{"compound": "cubic ordered Zr0.25Ti0.75PdSn", "space_group": "P-43m", "method": "r²SCAN", "electron effective mass [m_e]": 0.83}
{"compound": "tetragonal Ni3Pt3Fe2", "space_group": "P-4m2", "system": "neutral Fe vacancy (next to 4 Ni and 8 Pt), simulation box of 32 atoms", "method": "GGA-PBE", "density of states within about 0.4 eV of the Fermi level [states/eV per atom]": 0.916, "spin polarisation near the Fermi level [%]": -39.90, "net spin moment of the cell [μB]": 35.06, "largest spin moment on one atom [μB]": 3.159}
{"compound": "rhombohedral CuHFCl", "space_group": "R3m", "system": "Co replacing Cu, 1 in every 8, with -1% equibiaxial strain parallel to (0001) in the ordered crystal's frame", "method": "PBE+D3(BJ)", "net spin moment of the cell [μB]": 2, "largest spin moment on one atom [μB]": 1.829}
{"compound": "Zn2Cd2TeSe2S", "space_group": "P2", "method": "Stillinger-Weber (force field)", "shear modulus (Hill average) [GPa]": 30.95, "Young's modulus (Hill average) [GPa]": 79.68, "highest zone-centre vibration of the computed cell [cm⁻¹]": 402.9, "energy of mixing from Zn4TeSe2S and Cd4TeSe2S in the P-42m structure [meV/atom]": 13.29, "Poisson's ratio (Hill average)": 0.287, "longitudinal speed of sound in a polycrystal [km/s]": 4.381}
{"compound": "TiNiSi2", "space_group": "Pmn21", "system": "(100) surface, 5.7 Å film", "method": "RPBE", "density of states within about 0.2 eV of the Fermi level [states/eV per atom]": 0.715}
{"compound": "Hf3CN2", "space_group": "I4/mmm", "system": "(110) surface, 9.2 Å film", "method": "GGA-PBE", "mean distance to the nearest neighbour [Å]": 2.196, "distance between the film's outermost nuclei [Å]": 7.065, "shortest distance between two atoms [Å]": 2.099}
{"compound": "rock-salt CdS", "method": "r²SCAN", "volume [Å³/atom]": 20.3, "observed": "CdS (F-43m): volume = 24.81 Å³/atom (diffraction)"}
{"compound": "tetragonal ZnBaAsF", "space_group": "P4/nmm", "system": "neutral As vacancy, simulation box of 32 atoms", "method": "r²SCAN", "mean outward shift of the defect site's first shell of neighbours [Å]": -0.154, "largest shift of a host atom [Å]": 0.154}